Computed values

When In2AlPAs2 (space group Pm) is calculated with CAM-B3LYP, the computed smallest direct gap is 3.661 eV and the median energy of the optical transitions is 7.256 eV.
When Tl2CdTiS4 (space group I-42m, no. 121) is calculated with WC, the computed smallest direct gap is 1.664 eV.
We ran DD-r2SCANH on Hf2ZrTiO8 (space group C2/m) and found that its computed smallest direct gap is 4.633 eV.
We ran DSH on B2ClBr5 (space group Pm, no. 6) (at p = 1 GPa) and found that its computed smallest direct gap is 7.047 eV.
When LiGeBiSe3 (space group P3m1, no. 156) is calculated with DFT-LDA, the computed smallest direct gap is 0.661 eV.
We ran revPBE0 on stannite Cu2CdSiTe4 (space group I-42m) (+1.2% biaxial strain in the (110) plane) and found that its computed smallest direct gap is 1.864 eV.
We ran HSE on Ba2Mg4Si3GeO14 (space group Pm, no. 6) and found that its computed smallest direct gap is 5.987 eV.
We ran DD-RSH-CAM on GaS (space group Pnnm, no. 58) and found that its computed smallest direct gap is 3.240 eV. Experimentally, GaS (P63/mmc) has a smallest direct gap of 2.92 eV (modulated reflectance at room temperature).
When Mg2SnS4 (space group I-42m) (+1.2% biaxial strain in the (100) plane) is calculated with B1WC, the computed smallest direct gap is 3.581 eV. Experimentally, unstrained Mg2SnS4 (orthorhombic, Pnma) has a band gap of 2.05 eV (approximate).
When W2Mo2Se3Te5 (space group Cm) (at 2 GPa) is calculated with r²SCAN, the computed smallest direct gap is 1.078 eV.
When In2SSe2 (space group P-3m1, no. 164) is calculated with HSE06+D3(BJ), the computed smallest direct gap is 1.485 eV.
When Ta2O5 (space group C2/m, no. 12) ([001]–[010] shear strain: +1.5%) is calculated with M11-L, the computed smallest direct gap is 3.854 eV. In experiments on unstrained Ta2O5 (Amm2), the band gap is 4.0 eV (powder, diffuse reflectance).